Calculated properties

Mg2HgZnTe4 (space group R3m)
functional: PET-MAD-S 1.6 (machine-learned potential)
elastic modulus C44: 11.62 GPa
Poisson's ratio (Hill): 0.335
speed of sound (longitudinal, polycrystalline): 3.319 km/s
transverse elastic wave velocity in the polycrystal: 1.652 km/s
elastic-constant Debye temperature TD: 172.4 K

Zr2CSb (space group P63/mmc)
functional: PBEsol
density of states N(E) averaged over approximately EF ± 0.2 eV: 0.509 states/eV per atom

Cs3K2AgSb2 (space group R-3m), -3% (0001) biaxial strain
functional: HSE06
strain perpendicular to the (0001) plane: 0.961 %

YNi (space group Cmcm)
functional: rev-vdW-DF2
remark: doubtful: it relaxed to a cell whose proportions differ from the given one's by over 8%
calculated band gap: 0.00 eV

Nb3AlC (space group Pm-3m)
functional: HSE06
remark: without LO-TO splitting
highest Γ-point phonon frequency: 699 cm^-1

CaCu2Au3 (space group P6/mmm), on the lattice of CaCu2Zn3
functional: PBEsol+D3(BJ)
density of states N(E) averaged over approximately EF ± 0.2 eV: 0.307 states/eV per atom

In2Ga2STe3 (space group P3m1), -3% (0001) biaxial strain
functional: LDA
elastic strain energy: 15.29 meV atom⁻¹
direction-averaged in-plane stress σip (positive for tension): -2.930 GPa

Cd3Zn2STe4 (space group Imm2)
functional: PET-OMAD-S (machine-learned potential)
V/N: 29.7 Å3/atom

RhPdO2 (space group R-3m)
functional: AM05
density of states N(E) averaged over approximately EF ± 0.2 eV: 0.188 states/eV per atom
mean carrier speed at the Fermi energy: 4.705 10⁵ m/s

SrY2O4 (space group Fd-3m)
functional: PBEsol
remark: without LO-TO splitting
highest Γ-point phonon frequency: 554 cm^-1

NaLuBi2O6 (space group R3)
functional: SevenNet-0 (machine-learned potential)
E_form: -1.81 eV per atom

Ga2BNP2 (space group Cm)
functional: PBEsol
E_form: -0.35 eV per atom

InGaAl2N4 (space group P-42m)
functional: LDA
effective mass of electrons: 0.21 m0

NaLiMgS2 (space group P3m1)
functional: PET-OMat-S (machine-learned potential)
V/N: 19.9 Å3/atom

Cu2O (space group Fd-3m)
functional: rigid-ion Morse (force field)
energy per atom referenced to the Pn-3m structure: 49.77 meV atom⁻¹

CsRbF2 (space group P4/mmm)
functional: PET-MAD-S 1.6+D3(BJ) (machine-learned potential)
remark: without LO-TO splitting
highest Γ-point phonon frequency: 248 cm^-1

Ca2Sn3O8 (space group C2/m)
functional: r2SCAN
remark: without LO-TO splitting
highest Γ-point phonon frequency: 629 cm^-1

ZnHg3S4 (space group R3m)
functional: MACE-MPA-0 (machine-learned potential)
B0: 51 GPa

cinnabar (HgS)
functional: r2SCAN
remark: without LO-TO splitting
highest Γ-point phonon frequency: 346 cm^-1
observed: highest zone-centre phonon 342 cm⁻¹ (Raman and infrared spectroscopy)

PbSi4C5 (space group Imm2)
functional: DD-r²SCANH
calculated band gap: 1.76 eV

SnSeS (space group P2/m)
functional: LDA
energy relative to the composition-weighted average of SnSe2 and SnS2 in their R-3m forms: 5.952 meV atom⁻¹

Cu5SbTe2 (space group I4/mmm)
functional: r²SCAN+rVV10
lowest optical-branch frequency at the BZ center (negative for an imaginary mode): 51.17 cm^-1

W2TaNbC4 (space group Pmmm)
functional: HSE06
E_form: -0.21 eV per atom

Al4CN2O (space group I-42m)
functional: r²SCAN+D4
static k value: 9.1

Al3BN2P2 (space group P-4m2)
functional: PBEsol
E_form: -0.79 eV per atom

GdCuMnGe2 (space group I-4m2), -3.6% (100) biaxial strain, out-of-plane dimension fixed
functional: MVS
density of states N(E) averaged over approximately EF ± 0.2 eV: 0.390 states/eV per atom
spin polarization near the Fermi level: -38.14 %
highest spin magnetic moment among all atomic sites: 6.841 Bohr magnetons

LiNbO3-type MgTiO3 (space group R3c), uniaxial ε_[11-20] = +2%, ε⊥ = 0
functional: r2SCAN
mean nearest-neighbour distance: 1.894 Å
shortest Mg nearest-neighbour distance: 2.059 Å
distance from magnesium to the furthest atom in its first coordination sphere: 2.167 Å

HgMg3Te4 (space group Amm2)
functional: AM05
calculated band gap: 0.90 eV

TaSi4C4Sn (space group P3m1)
functional: RPA@r²SCAN
remark: doubtful: it includes the strain energy of another functional's geometry
E_form: 0.12 eV per atom

SbNO (space group Cc)
functional: HSE06
calculated band gap: 2.75 eV

Cs2MoOF5 (space group I4mm)
functional: optB88-vdW
highest spin magnetic moment among all atomic sites: 0.820 Bohr magnetons

Zn6S2TeSe3 (space group P1), +1.5% strain applied along the [001] axis
functional: mBEEF
calculated band gap: 2.03 eV